Simulation summary

compound & symmetry & system & method & remark & calculated band gap [eV] & experiment \\
\hline
ScZrAg₄Ga₂ & P6̄m2, No. 187 & on the lattice of ScZrPd4Ga2 & PBEsol & - & 0.00 & - \\
In4BAs5 & R3m & on the lattice of In4BSb5 & HSEsol+SOC & - & 0.19 & - \\
Cu2Ni4Sn3Sb3 & R32 & - & TPSS & - & 0.00 & - \\
LiVO₂ & P6₃/mmc, No. 194 & on the lattice of LiNbO2 & TASK & - & 0.40 & - \\
K₂Na₂MgZn₃P₄ & Fmm2, No. 42 & +2% uniaxial strain along [100] & HSE06 & - & 1.58 & - \\
In₃AlN₂As₂ & C2, No. 5 & - & HSEsol+SOC & - & 0.61 & - \\
LiVF6 & C2/m & +2.4% uniaxial strain along [001] & r2SCAN & - & 3.43 & - \\
Mo₃PdSe₈ & R3̄, No. 148 & - & r2SCAN & - & 0.00 & - \\
CuCNS & P63mc & - & HSE06 & - & 3.21 & band gap = 3.6 eV \\
LiInSb & P3̄m1, No. 164 & - & MS2 & - & 0.00 & - \\
In2GaAlP4 & Cm & - & r2SCAN & - & 1.55 & Al0.25Ga0.25In0.5P (alloy, F-43m): band gap = 2.25 eV (disordered alloy, at direct-indirect crossover composition) \\
Cd₂Hg₃Te₅ & R3m, No. 160 & - & HSE06 & - & 0.40 & - \\
BeCdO₂ & I4̄2d, No. 122 & at 3 GPa & HSE06 & - & 2.97 & - \\
K₄Cu₄SeS₃ & Imm2, No. 44 & -2.4% biaxial strain in the (010) plane & LDA & - & 0.27 & - \\
Zr₂Fe & Cmcm, No. 63 & - & HSE12s & doubtful: it relaxed to a cell whose proportions differ from the given one's by over 8% & 0.00 & Zr2Fe (C16, I4/mcm): band gap = 0 eV (a metal, no gap) \\
HfNb₃N₄ & Pmmm, No. 47 & on the lattice of HfZr3N4 & r2SCAN & - & 0.00 & - \\